Computed values

Within PBEsol, Reuss's bound at 300 K, C40 TiSi₂ [P6₂22] is found to have a PBEsol-calculated K_Reuss at room temperature of 147 GPa. Experiment gives TiSi2 (Fddd) a bulk modulus of 148.9 GPa (single crystal, Hill average of Nakamura's measured elastic constants).

hexagonal Th₅BBi₃ [P6₃/mcm] was studied in PBEsol, Reuss's bound at 300 K, where its PBEsol-calculated K_Reuss at room temperature equals 80.6 GPa.